* intermetallic NiCuIn4, thin film exposing the (101) face, about 7 Å thick ({111} on the underlying cubic axes), with Sn for the outermost In: r2SCAN calculated band gap 0.00 eV
* As1 Ba1 Mn2 P1 (I4mm, no. 107): HSE06 calculated band gap 0.00 eV
* W6Mo (Fmmm), (100) surface, 7.9 Å film: HSE06 calculated band gap 0.00 eV
* K2NaCdF6 (I4/m), (100) surface, 6.0 Å film: PBEsol calculated band gap 0.00 eV
* UMn4P2 (P42/mnm), (100) surface, 3.5 Å film: PBEsol (remark: doubtful) calculated band gap 0.00 eV
* intermetallic Ba2Sr4MgIn (P4mm, no. 99): HISS+SOC calculated band gap 0.00 eV
* RhNi3 (I4/mmm): PBEsol calculated band gap 0.00 eV
* tellurium trioxide (R-3c, no. 167): HSE06 calculated band gap 3.01 eV [measured: band gap = 3.25 eV (VF3-type rhombohedral (phase I, beta-TeO3), powder)]